DFT results

MACE-MPA-0 (machine-learned potential) gives Sr4MgO5 (I4/mmm) a bulk modulus K of 85 GPa. GGA-PBEsol gives Pb₃P₄ (P4̄3m, no. 215) a VRH Poisson's ratio of 0.150, a polycrystalline longitudinal sound velocity of 2.390 km s⁻¹, a speed of sound (shear waves, polycrystal) of 1.533 km s⁻¹ and a θ_D from the mean sound velocity of 170.2 K. Measurements on InTe (Fm-3m) find a volume of 29.22 Å³/atom (diffraction). SCAN predicts that InTe-II has an atomic volume of 30.0 Å^3/atom. r2SCAN+D3(BJ) gives Tl4BiSb3 (I4/mmm) (on the lattice of In4BiSb3) (remark: without LO-TO splitting) a highest phonon wavenumber at q = 0 (without LO–TO splitting) of 86 1/cm. MACE-MPA-0 (machine-learned potential) gives CuAgZnSiSTe₃ (P1, no. 1) (under biaxial strain of -1.6% in the (001) plane) an atomic volume of 26.4 Å^3/atom. GGA-PBEsol gives CsAuF6 (R-3) (-3% biaxial strain in the (10-10) plane, other dimensions held) an ε_s of 4.7. r2SCAN+SOC predicts that SrZrF₆ (Fm3̄m, no. 225) has an E_f of -4.11 eV/atom. GAM predicts that MgHg₄SeTe₄ (Imm2, no. 44) (under an applied pressure of 1 GPa) (remark: without LO-TO splitting) has a highest phonon wavenumber at q = 0 (without LO–TO splitting) of 238 1/cm. LDA gives Ta₃ZrW₂ (P4/mmm, no. 123) (under uniaxial strain of +1% in the [001] direction) a D(E) averaged from about 0.2 eV below to about 0.2 eV above E_F of 0.938 states/eV per atom, a strain energy of 0.954 meV per atom and a uniaxial stress (+ tensile, − compressive) of 2.081 GPa. Stillinger-Weber (force field) predicts that CdHg₃Te₃Se (Cm, no. 8) has a speed of sound (shear waves, polycrystal) of 1.492 km s⁻¹ and a θ_D from the mean sound velocity of 156.5 K. SevenNet-0 (machine-learned potential) predicts that MgCdZn2Te4 (P-42m) has a lowest ω_opt(Γ) (< 0 if imaginary) of 40.98 1/cm. r²SCAN predicts that InGa₃N₄ (Pmm2, no. 25) has a longest Ga bond length in the first coordination shell of 1.984 Å. When unstrained ZnGeP2 (I-42d) is measured, the highest zone-centre phonon is 399 cm⁻¹ (optical phonon spectroscopy). HSEsol+SOC gives chalcopyrite ZnGeP₂ (under biaxial strain of -0.5% in the (110) plane) (remark: without LO-TO splitting) a highest phonon wavenumber at q = 0 (without LO–TO splitting) of 414 1/cm. GGA-PBEsol gives In₂GaAl₂N₅ (R3m, no. 160) (+2% [11̄00] uniaxial strain, lateral dimensions fixed) (remark: doubtful) an ε_s of 11.5. HSE06 predicts that MgLaNO (Pmc2₁, no. 26) has a θ_D from the mean sound velocity of 327.1 K. PET-OMat-S (machine-learned potential) predicts that Ca₄Ru (Pm3̄m, no. 221) has a lowest ω_opt(Γ) (< 0 if imaginary) of 29.01 1/cm.